| formula | symmetry | case | observed | theory | remark | volume per atom [Å³/atom] |
|---|---|---|---|---|---|---|
| Rb3ErV2O8 | P-3m1 | +2.4% biaxial strain in the (11-20) plane | - | CHGNet 0.3.0 (machine-learned potential) | not the ground state | 18.9 |
| ZnO | P3m1 | +1.2% biaxial strain in the (0001) plane | unstrained ZnO (P63mc): volume = 11.90 Å³/atom (298 K, diffraction) | DFT (r2SCAN) | - | 12.0 |
| C15 NbCo2 | Fd-3m | - | volume = 12.95 Å³/atom (diffraction) | DFT-PBEsol | - | 12.2 |
| 2H-NbS2 | P63/mmc | - | - | DFT (LDA) | - | 18.3 |
| A15 Nb$_{3}$Si | - | -2.25% biaxial strain in the (001) plane | unstrained Nb3Si (Pm-3m): volume = 18.79 Å³/atom (diffraction) | r2SCAN+rVV10 | - | 16.1 |
| WNb$_{2}$S$_{6}$ | P$\bar{6}$m2, no. 187 | - | - | GFN1-xTB (tight binding) | doubtful: it relaxed to a cell whose proportions differ from the given one's by over 8% | 16.7 |
| ordered Cd$_{0.75}$Hg$_{0.25}$Te | Pm$\bar{3}$m, no. 221 | - | - | PET-OMat-S (machine-learned potential) | - | 28.9 |
| Al$_{3}$Ga$_{4}$N$_{4}$P$_{3}$ | Imm2, no. 44 | - | - | r2SCAN+rVV10 | - | 14.5 |
| C$_{2}$H$_{4}$N$_{4}$ | P2$_{1}$/c, no. 14 | - | volume = 8.89 Å³/atom (293 K, diffraction) | r2SCAN+D3(BJ) | - | 10.2 |
| TeSe$_{3}$O$_{8}$ | Pm, no. 6 | +1% uniaxial strain along [010] | - | r2SCAN+D3(BJ) | - | 14.3 |
| C$_{14}$H$_{12}$F$_{12}$I$_{2}$N$_{2}$ | P$\bar{1}$, no. 2 | at 6 GPa | C14H12F12I2N2 (P-1) at ambient pressure: volume = 12.08 Å³/atom (90 K, diffraction) | HSE06+D3(BJ) | - | 9.3 |
| Ag$_{2}$Sb$_{2}$MnSe$_{6}$ | C2/m, no. 12 | - | - | MACE-MPA-0 (machine-learned potential) | - | 24.6 |